DFT results

| crystal | space group | system | functional | remark | result | lab value |
|---|---|---|---|---|---|---|
| ZrNb2O6F2 | Cm | - | derived from perturbation theory for the dielectric response (r2SCAN) | - | greatest of the three principal refractive indices 2.36; largest principal value of Z*(Zr) 7.41 e | - |
| mercury hydroxyfluoride (Hg(OH)F) | R3m, no. 160 | - | r2SCAN+rVV10 | - | mean atomic volume 13.4 Å3/atom | Hg(OH)F (P212121): volume 12.59 Å³/atom (diffraction) |
| LiUSiO5 | Cc, no. 9 | - | PBEsol+U, of the electrons alone, at long wavelengths | - | refractive index 1.885; refractive index anisotropy (Δn) 0.144 | - |
| β-trigermanium tetranitride | - | - | DFT-PBEsol | - | electron band mass 0.26 m0 | - |
| WSI | F-43m, no. 216 | - | DFT-r2SCAN | - | mean atomic volume 23.7 Å3/atom | - |
| CuAu2TaSe4 | P-42m | - | DFT-PBE | - | mean atomic volume 27.0 Å3/atom | - |
| Tl3NbSe4 | I-43m, no. 217 | - | r2SCAN+rVV10 | - | ρ 6.99 g/cm^3; energy relative to competing phases -44 meV atom⁻¹; E_coh 3.76 eV atom⁻¹ | - |
| Ag2W2O7 | P-1 | - | r2SCAN with independent particles and HSE06's gap, where absorption reaches 1 per μm | by direct transitions alone, 0.10 eV above the indirect gap | threshold energy hν for an absorption coefficient of 1 per micron 3.80 eV | - |
| HfZrCu | I4mm, no. 107 | - | DFT-r2SCAN | - | ρ 9.74 g/cm^3; E_coh 5.46 eV atom⁻¹; DOS(EF) 0.483 per eV per atom | - |
| Li8CeO6 | R-3, no. 148 | - | DFT-r2SCAN | - | formation enthalpy -2.31 eV atom⁻¹ | - |
| Hg2SiSe4 | I-4, no. 82 | - | DFT-HSE06 | - | calculated VBM–CBM gap 1.66 eV | - |
| Cs2GeBr2F4 | I4/mmm, no. 139 | - | r2SCAN+rVV10 | - | formation enthalpy -2.44 eV atom⁻¹ | - |
| Hg4TaCl6 | C2/m | - | r2SCAN+rVV10 | - | minimum principal-axis plasma energy ħω_p,min 0.53 eV; total solar absorptance of a smooth, flat surface 48 %; Q_LSP (−ε′/ε″) at 633 nm 0.65; power reflection coefficient at 633 nm 55 %; luminous transmittance in daylight (10 nm film) 84 %; reflectance contrast between polarisations at 633 nm 56 points | - |
| Li2CaSnSe4 | I-42m, no. 121 | - | DFT-r2SCAN | - | high-frequency dielectric constant 5.63; lowest optical phonon frequency at Γ 79 cm⁻¹; maximum zone-center phonon frequency with LO-TO splitting 397 cm⁻¹ | - |
| VRuSi | Pnma, no. 62 | - | DFT-PBE | - | net magnetic moment μ 0.00 Bohr magnetons per atom | - |
| scheelite-type barium tungsten oxide | I4_1/a, no. 88 | - | DFT-r2SCAN | - | ρ 6.33 g/cm^3; energy relative to competing phases -91 meV atom⁻¹; E_coh 6.44 eV atom⁻¹ | density 6.35 g/cm³ (tetragonal) |
| SrPt2Si2 | P4/nmm | - | DFT-r2SCAN | - | ρ 9.68 g/cm^3; energy relative to competing phases 29 meV atom⁻¹; E_coh 5.47 eV atom⁻¹; DOS(EF) 0.41 per eV per atom | - |
| ZrGeTe | P4/nmm, no. 129 | - | r2SCAN+rVV10 | - | mean atomic volume 22.6 Å3/atom | volume 21.42 Å³/atom (diffraction) |
| LiBaP | P4/nmm | - | r2SCAN+rVV10 | - | calculated EP at the smallest direct gap 1.92 eV | - |
| 3R-molybdenum(IV) telluride | R3m, no. 160 | - | r2SCAN+D4 | - | formation enthalpy -0.31 eV atom⁻¹ | MoTe2 (P21/m): formation enthalpy -84 kJ/mol (powder, 298.15 K, quoted from O'Hare and Hope) |
| ScMgRhPt | F-43m | - | DFT-r2SCAN | - | ρ(300 K) 8.1 μΩ cm | - |
| Na3LiW2O8 | P1 | - | r2SCAN+rVV10 | - | ρ 5.69 g/cm^3; energy relative to competing phases 62 meV atom⁻¹; E_coh 5.50 eV atom⁻¹ | - |
| cubic Laves phase ScIr2 | - | - | DFT-r2SCAN | - | mean atomic volume 16.6 Å3/atom | volume 16.53 Å³/atom (diffraction) |
| Pd6Zn2SiP | P4mm, no. 99 | wavelength: 532, thickness: 10 | PBEsol, for the best-conducting or the mean polarisation | - | lowest plasmon energy (best-conducting or mean polarization) 17.26 eV | - |